Computed values

Ga-I
functional: DFT-PBEsol
electron-phonon coupling constant λ: 0.439
conduction-electron mean free path at 300 K: 12.76 nm
observed: electron–phonon coupling constant = 0.4

Al
functional: DFT-r2SCAN
electron-phonon coupling constant λ: 0.373
conduction-electron mean free path at 300 K: 27.22 nm
observed: electron–phonon coupling constant = 0.38 (by McMillan's formula, inverted McMillan formula from Tc and the Debye temperature)

VB (space group Cmcm, #63), using the MoB cell parameters
functional: DFT-PBEsol
electron-phonon coupling constant λ: 0.241
conduction-electron mean free path at 300 K: 9.221 nm

CrB-type CaSi (space group Cmcm), at 6 GPa
functional: DFT-PBEsol
electron-phonon coupling constant λ: 0.240
conduction-electron mean free path at 300 K: 9.102 nm